Calculated properties

half-Heusler ScPdSb, +1% biaxial strain in the (001) plane by vdW-DF-C09 -> average volume per atom 21.2 Å3/atom
Ti3AlN (#127) by PET-OMat-S (machine-learned potential) -> heat of formation -0.99 eV/atom
CGe5 (#156) by r2SCAN meta-GGA -> heat of formation 0.43 eV/atom
CoPd3Ni4 (#123) by EAM (force field) -> elastic constant C44 80.29 GPa, Hill-averaged Poisson ratio 0.350, polycrystalline longitudinal sound velocity 4.686 km/s, aggregate shear-wave velocity VS 2.248 km/s, θD from the mean sound velocity 323.3 K
Nb2Fe3Co (#166) by DFT (PBEsol) -> density of states within about 0.2 eV of the Fermi energy 1.231 states/eV per atom, near-EF spin polarization 11.51 %, G_VRH 119.8 GPa, polycrystalline Young's modulus (Hill) 308.1 GPa, elastic constant C11 424.0 GPa, elastic constant C12 166.3 GPa
BaInAl (#139) by vdW-DF3-opt2 (remark: without LO-TO splitting) -> maximum zone-center phonon frequency (no LO-TO splitting) 197 cm⁻¹
Zr2N2Se (#194), -1% biaxial strain in the (0001) plane by HISS -> theoretical minimum direct energy gap 3.052 eV, strain-induced change in total energy 3.492 meV/atom, average in-plane stress (σxx + σyy)/2 (tensile > 0) -3.789 GPa
ZnSi (#11) by r²SCAN+D3(BJ) -> heat of formation 0.25 eV/atom
Sc3CoAl3Sn2 (P-62m), on the lattice of Sc3CoAl3Ge2 by r2SCAN meta-GGA -> ab-plane electron-phonon resistivity at 300 K 22.72 μΩ-cm, 300 K lattice-scattering resistivity along c 22.43 μΩ-cm, electron-phonon coupling parameter 0.179, electronic mean free path ℓ at 300 K 11.75 nm
Ba2SrCu6Al3 (#12) by r2SCAN meta-GGA -> D_calc 5.107 g/cm^3, mean nearest-neighbour (NN) spacing 2.643 Å, a-axis length 7.473 Å, unit-cell parameter b 12.94 Å, unit-cell parameter c 6.077 Å, interaxial angle β in the conventional cell 114.2 deg
CaBi2SnO6 (R3), +1% uniaxial strain along [11-20] by r2SCAN meta-GGA -> unit-cell parameter c 14.87 Å, D_calc 7.443 g/cm^3, mean nearest-neighbour (NN) spacing 2.115 Å, minimum distance from Bi to its nearest neighbors 2.169 Å, d_max from Bi to its first coordination shell 2.816 Å, avg. transverse strain εT 0.152 %
AgCl3 (#166) by BEEF-vdW -> average volume per atom 28.4 Å3/atom
InBiO4 (#65), +1.5% biaxial strain in the (001) plane, other dimensions held by DFT (PBEsol) -> frequency of the lowest Γ-point optical mode (negative values denote imaginary frequencies) 80.23 cm⁻¹
Co2SbAsO2 (#4) by r²SCAN+rVV10 -> heat of formation -0.64 eV/atom
molybdenum dinitride (#187), at 5 GPa by DFT (PBEsol) -> average volume per atom 9.2 Å3/atom
chalcopyrite copper aluminum disulfide (#122), +3% biaxial strain in the (110) plane by DFT (PBEsol) -> average volume per atom 18.7 Å3/atom [experiment: unstrained CuAlS2 (I-42d): volume = 18.38 Å³/atom (diffraction)]
magnesium germanium phosphide (#122), +2% biaxial strain in the (100) plane, other dimensions held by HISS+SOC -> theoretical minimum direct energy gap 2.470 eV, strain-induced change in total energy 8.961 meV/atom, average in-plane stress (σxx + σyy)/2 (tensile > 0) 3.171 GPa [experiment: unstrained MgGeP2 (sphalerite, F-43m): band gap = 2.0 eV]
MgIr4Zn2Ga (#123) by MACE-MPA-0 (machine-learned potential) (remark: without LO-TO splitting) -> maximum zone-center phonon frequency (no LO-TO splitting) 328 cm⁻¹
iron diantimonide (#140) by r2SCAN meta-GGA -> average volume per atom 20.5 Å3/atom [experiment: FeSb2 (Pnnm): volume = 20.32 Å³/atom (diffraction)]
MgY2ScN (#123) by r2SCAN meta-GGA (remark: without LO-TO splitting) -> maximum zone-center phonon frequency (no LO-TO splitting) 398 cm⁻¹
MgSc2GeO6 (#146) by B3PW91 -> theoretical minimum direct energy gap 6.531 eV
B2 ruthenium monosilicide, +3.38% shear strain between [110] and [001] by PET-OMAD-S (machine-learned potential) -> strain-induced change in total energy 4.072 meV/atom, shear component of the stress tensor 3.163 GPa
NaFeO6Cl (#149) by MACE-MPA-0 (machine-learned potential) (remark: doubtful: it relaxed to a cell whose proportions differ from the given one's by over 8%) -> frequency of the lowest Γ-point optical mode (negative values denote imaginary frequencies) 82.50 cm⁻¹
K2PbSnSb2 (P3m1) by DFT-LDA -> average volume per atom 34.5 Å3/atom